Calculated properties

According to GGA-PBEsol, the (1 0 0) surface of CoCuO4 in Cmmm (12.1 Å film) has a mean distance to the nearest neighbour of 1.816 Å, a distance between the film's outermost nuclei of 11.45 Å and a shortest distance between two atoms of 1.692 Å.

According to GGA-PBE, Pb4SiGe7 in P3m1 has a density of 6.386 g/cm³, a mean distance to the nearest neighbour of 2.583 Å, a lattice constant a of 4.344 Å, a lattice constant c of 21.73 Å, a mean distance from Ge to its 4 nearest neighbours of 2.642 Å and a mean distance from Si to its 4 nearest neighbours of 2.626 Å.

According to HSE06@PBE, the (1 1 0) surface of BaSrF2Cl2 in Imma (6.5 Å film) has a calculated smallest direct gap of 6.281 eV.

According to DFT-LDA, TiMnIr2Br12 in C2 has a largest spin moment on one atom of 4.128 μB.

According to r²SCAN+D3(BJ), a neutral gallium vacancy defect (VGa) (next to 1 Ga and 3 Se) in In2Ga2SSe3 in P3m1 (32-atom cell) has a net spin moment of the cell of 0.936 μB and a largest spin moment on one atom of 0.088 μB.

According to GGA-PBE, a film with its surfaces parallel to the (110) planes of Li3Mg2 (about 9 Å thick, with Sc for the outermost Li) has a calculated band gap of 0.00 eV.

According to r²SCAN, a neutral H interstitial in LiGaSiO4 in C2/m (28-atom cell) (remark: doubtful) has a calculated widest gap near the Fermi level of 4.211 eV.

According to GGA-PBE, the (100) surface of In5N2P3 in Imm2 (5.8 Å film) has an electron affinity of 4.35 eV.

At the GGA-PBEsol level, the (0 0 1) surface of pyrite-type ruthenium diselenide (8.9 Å film) shows an electron affinity of 4.38 eV.

According to GGA-PBEsol, a neutral oxygen vacancy defect (VO) (site 4 of 6) in SnSiO4 in P2 (36-atom cell, from the pure elements) has a formation energy of 2.02 eV.

At the DFT-LDA level, neutral bismuth on the selenium site (BiSe) (site 2 of 4) in a sheet of BiSb3Se4Te2 (20-atom cell) (remark: doubtful) shows a work function of 5.12 eV.

Experiment gives TaNO (P21/c) a band gap of 2.4 eV (powder, metal-loaded photocatalyst). According to GGA-PBEsol, beta-TaNO in P21/c has a calculated band gap of 1.86 eV.

In experiments on Zr (β (bcc), Im-3m), the vacancy formation energy is 1.75 eV. According to MACE-MPA-0 (machine-learned potential), a neutral single vacancy (VZr) in alpha-zirconium (36-atom cell, from the pure elements) has a formation energy of 2.29 eV.

As measured, GaN (P63mc) has an ionisation energy of 7.5 eV (p-type; sum of electron affinity and band gap). According to HSE06@PBE, the (10-10) surface of gallium nitride (GaN) (13.8 Å film) has an ionization potential of 6.54 eV.

At the optB88-vdW level, the (0 0 1) surface of W2Mo in I4/mmm (18.9 Å film) shows a density of states within about 0.2 eV of the Fermi level of 0.822 states/eV per atom.

At the SevenNet-0 (machine-learned potential) level, Ag2TaNbO6 in C2 shows a volume of 16.8 Å³/atom.

At the GGA-PBE level, the (1 0 0) surface of HfZrN in Pmn2_1 (6.6 Å film) shows a work function of 3.14 eV.

Experiment gives unstrained ZrO2 (P21/c) a band gap of 5.5 eV. At the HSE level, zirconia (ZrO2) in Ccce (under +2% of biaxial strain in the (110) plane) shows a calculated widest gap near the Fermi level of 5.685 eV and a calculated gap between filled and empty levels of 5.685 eV.

According to GGA-PBEsol, a substitutional barium impurity at the lanthanum site (BaLa) in rock-salt lanthanum phosphide in Fm-3m (1 in 16) has a lattice constant a of 6.006 Å, a mean distance from the doped site to its 6 nearest neighbours of 3.112 Å and a change in volume per atom of 1.394 %.

According to MACE-MPA-0+D3(BJ) (machine-learned potential), a substitutional iodine impurity at the sulfur site (IS) in Mo2SSe3 in P3m1 (1 in 4) has a substitution energy of 1.09 eV.

According to revPBE, the (0 1 0) surface of tantalum pentoxide (Ta2O5) in Cmmm (19.5 Å film) (remark: doubtful: it includes the strain energy of another functional's geometry) has a surface energy of 0.37 J/m2.

According to PET-OMat-S+D3(BJ) (machine-learned potential), a neutral tellurium vacancy defect (VTe) (site 2 of 6) in Bi5SbTe6 in P3m1 (36-atom cell, from the pure elements) has a formation energy of 1.45 eV.

At the PET-OMAD-S (machine-learned potential) level, Ga2NP in P3m1 shows a volume of 15.5 Å³/atom.

According to GGA-PBEsol, spinel MnTi2O4 has a density of states within about 0.4 eV of the Fermi level of 0.518 states/eV per atom, a spin polarisation near the Fermi level of -33.94 % and a largest spin moment on one atom of 4.076 μB.

At the MS2 level, the (0 0 1) surface of B1 magnesium sulfide (12.9 Å film) shows an ionization potential of 5.68 eV.

According to PBE+D3(BJ), the (10-10) surface of wurtzite AlP in P63mc (6.7 Å film) (remark: doubtful: it includes the strain energy of another functional's geometry) has a surface energy of 1.05 J/m2.

At the GGA-PBEsol level, a nanosheet of vanadium disulfide (VS2) shows a work function of 5.50 eV.

At the PBE+D3(BJ) level, InGaSSe in P-6m2 shows a lattice constant a of 3.811 Å and a lattice constant c of 16.07 Å.

According to HSE06@PBE, the (0 0 1) surface of scheelite-type zirconium germanate (5.3 Å film) has a calculated band gap of 5.29 eV.

According to PBE+D3(BJ), InGaSe2 in P63mc (remark: without LO-TO splitting) has a highest zone-center phonon of 266 cm-1.

According to GGA-PBE, the (11-20) surface of In2CS in R3m (5.7 Å film) has an ionization potential of 4.73 eV.

At the PBE+D3(BJ) level, a nanosheet of HfZr2TaS8 in P2 (1 layer) shows a formation energy of -1.43 eV/atom.